Hf3In2Al (P4/mmm) was studied in MACE-MPA-0 (machine-learned potential), where its volume equals 20.7 Å³ per atom.

In6Sb3Te2Se (C2/m) was studied in GAM, where its volume equals 32.0 Å³ per atom.

HfPdGe (F-43m) was studied in SevenNet-0+D3(BJ) (machine-learned potential), where its volume equals 18.6 Å³ per atom.

Within MACE-MPA-0 (machine-learned potential), GdGaO3 (R-3c) is found to have a volume of 11.5 Å³ per atom.

Within DFT (r2SCAN), NbV3Pd8 (C2/m) is found to have a volume of 14.5 Å³ per atom.

B3PAsSb (Imm2) was studied in DFT-PBEsol, where its volume equals 14.2 Å³ per atom.

Within hybrid DFT (HSE06), TiRu2AgAl2 (Cmmm) is found to have a volume of 14.2 Å³ per atom.

Within MACE-MPA-0 (machine-learned potential), Sr2Ca2Ru4SiGe3 (I4mm) (biaxially strained by +2.4% in the (001) plane) is found to have a volume of 22.6 Å³ per atom.

Within BEEF-vdW, RbNaTl2Si2 (P4mm) is found to have a volume of 31.7 Å³ per atom.

Within hybrid DFT (HSE06), NaLiSe (P4/nmm) is found to have a volume of 20.0 Å³ per atom.

Within hybrid DFT (HSE06), cubic BaFeO3 (under an applied pressure of 6 GPa) is found to have a volume of 11.8 Å³ per atom. In the lab, BaFeO3 (R3m) at ambient pressure shows a volume of 13.08 Å³/atom (293 K, diffraction).

Within DFT (LDA), Cs4Sr4P2BiAs (I4mm) is found to have a volume of 38.8 Å³ per atom.

Within r2SCAN+SOC, MoSnO4 (P213) is found to have a volume of 16.4 Å³ per atom.

Within DFT-PBEsol, B4 MgS (starting prototype: wurtzite) is found to have a volume of 22.5 Å³ per atom. When MgS (Fm-3m) is measured, the volume is 17.61 Å³/atom (diffraction).

Within SG4, NbVNi4 (Cmmm) is found to have a volume of 12.0 Å³ per atom.

RbIO3 (Pmn21) was studied in DFT-PBEsol, where its volume equals 17.8 Å³ per atom. In experiments on RbIO3 (Pm-3m), the volume is 18.47 Å³/atom (diffraction).

thortveitite (Sc2Si2O7) was studied in PET-MAD-S 1.6 (machine-learned potential), where its volume equals 11.5 Å³ per atom. Experimentally, it has a volume of 11.47 Å³/atom (diffraction).

Ni3AuSn2 (P6/mmm) was studied in DFT (LDA), where its volume equals 15.7 Å³ per atom.

In3Ga3Sb2P4 (Cm) was studied in HSE12, where its volume equals 25.4 Å³ per atom.

Within vdW-DF3-opt1, C2N2 (Pbca) is found to have a volume of 15.3 Å³ per atom.

Nb2V3Al (R-3m) (biaxially strained by +1.2% in the (11-20) plane) was studied in hybrid DFT (HSE06), where its volume equals 15.1 Å³ per atom.

Cd7S3Te4 (Imm2) was studied in MACE-MPA-0 (machine-learned potential), where its volume equals 31.9 Å³ per atom.

Within PET-OMat-S (machine-learned potential), Ga3Al2AsSb4 (Imm2) (uniaxial strain ∥ [010]: -1.5%) is found to have a volume of 28.5 Å³ per atom.

Within DFT-PBEsol, BaLa2TiO6 (C2/m) is found to have a volume of 15.2 Å³ per atom.

LiNbO3-type ZnSnO3 (R3c) was studied in r2SCAN+D3(BJ)-ATM, where its volume equals 11.2 Å³ per atom.

Within MACE-MPA-0 (machine-learned potential), Sc2CoAg (P4/mmm) (under an applied pressure of 6 GPa) is found to have a volume of 16.7 Å³ per atom.

CaTi2N3 (Immm) was studied in HSE03, where its volume equals 11.7 Å³ per atom.

KNa2P (Immm) was studied in DFT-PBEsol, where its volume equals 23.0 Å³ per atom.

Within hybrid DFT (HSE06), Pt8NiPd (P4/m) (biaxially strained by -0.8% in the (001) plane) (remark: doubtful) is found to have a volume of 14.9 Å³ per atom.

YFe2Ga2C (P4/mmm) was studied in DFT-PBEsol, where its volume equals 13.2 Å³ per atom.

TiNiGe (Pnma) (uniaxial strain ∥ [010]: -2%) was studied in MACE-MPA-0 (machine-learned potential), where its volume equals 14.0 Å³ per atom.

Within DFT-PBEsol, Ag3In2GaTe6 (C2) is found to have a volume of 31.9 Å³ per atom.